Calculations on zinc blende gallium monophosphide with r²SCAN yield a volume of 20.6 Å³ per atom. As measured, GaP (F-43m) has a volume of 20.24 Å³/atom (diffraction).

With rev-vdW-DF2, we obtain for GeBi2Se2Te2 in R3m a volume of 29.6 Å³ per atom.

With PET-MAD-S 1.6 (machine-learned potential), we obtain for Ni3Sn-type lanthanum trialuminide in P6_3/mmc a volume of 22.5 Å³ per atom.

With MACE-MPA-0 (machine-learned potential), we obtain for tetragonal CdTl2GeTe4 in I-42m a volume of 33.9 Å³ per atom. Experiment gives CdTl2GeTe4 (I-42m) a volume of 31.08 Å³/atom (175 K, diffraction).

Calculations on tetragonal ordered CdTe0.5Se0.5 in P-4m2 with PET-OMAD-S (machine-learned potential) yield a volume of 31.1 Å³ per atom.

Calculations on triclinic Zr3Se2S4 in P-1 with PBE+D3(BJ) yield a volume of 22.6 Å³ per atom.

With PBEsol, we obtain for rhombohedral Ti2NiCoCa6O12 in R32 a volume of 11.7 Å³ per atom.

Calculations on monoclinic ordered BiSbSe1.5S1.5 in Cm with PBE+D3(BJ) yield a volume of 25.8 Å³ per atom.

Calculations on tetragonal ordered Si0.25Ge0.75 in P-4m2 with PET-MAD-S 1.6 (machine-learned potential) yield a volume of 22.1 Å³ per atom.

With LDA, we obtain for GeSb2SeTe3 in R3m a volume of 28.7 Å³ per atom.

Calculations on orthorhombic Ta3Ge4Si2 in C222 with PBEsol yield a volume of 15.4 Å³ per atom.

With PBEsol, we obtain for HfTiSiGe in Pmmm a volume of 16.2 Å³ per atom.

Calculations on cubic ordered Sn0.375Ge0.625 in P-43m with PBE yield a volume of 28.5 Å³ per atom.

With PET-MAD-S 1.6 (machine-learned potential), we obtain for body-centered cubic elemental potassium a volume of 75.4 Å³ per atom. When it is measured, the volume is 75.62 Å³/atom (diffraction).

Calculations on monoclinic ordered Ta0.5Nb0.5AsSb0.75P0.25 in Cm with PET-OMat-S (machine-learned potential) yield a volume of 19.9 Å³ per atom.

With RPBE, we obtain for monoclinic ordered Ga0.75Al0.25P in Cm a volume of 21.7 Å³ per atom.